formula & space group & case & theory & remark & result & experimental value \\
\hline
trigonal GaPbIO6 & P312 & - & DFT (PBEsol) & - & C13 60.79 GPa; C33 116.0 GPa; C44 42.31 GPa; Poisson's ratio (Voigt–Reuss–Hill average) 0.310; longitudinal sound velocity v_l (polycrystalline) 4.944 km/s; S-wave velocity of the polycrystalline material 2.595 km/s & - \\
AlB2-type TaB2 & P6/mmm & on the lattice of MoB2 & r2SCAN meta-GGA & - & C13 273.0 GPa; C33 470.1 GPa; C44 245.8 GPa; Poisson's ratio (Voigt–Reuss–Hill average) 0.251; longitudinal sound velocity v_l (polycrystalline) 7.217 km/s; S-wave velocity of the polycrystalline material 4.162 km/s & - \\
tetragonal uranium diantimonide (USb2) & P4/nmm & - & DFT (PBEsol) & not the ground state & C13 44.82 GPa; C33 134.8 GPa; C44 33.02 GPa; largest single-site spin moment (m_max) 1.700 Bohr magnetons; Poisson's ratio (Voigt–Reuss–Hill average) 0.306; longitudinal sound velocity v_l (polycrystalline) 3.600 km/s & ordered moment = 1.88 μB (for U) \\
rhombohedral RaSnCl6 & R-3 & - & DFT (PBEsol) & - & C13 17.16 GPa; C33 68.55 GPa; C44 14.41 GPa; Poisson's ratio (Voigt–Reuss–Hill average) 0.278; longitudinal sound velocity v_l (polycrystalline) 2.931 km/s; S-wave velocity of the polycrystalline material 1.625 km/s & - \\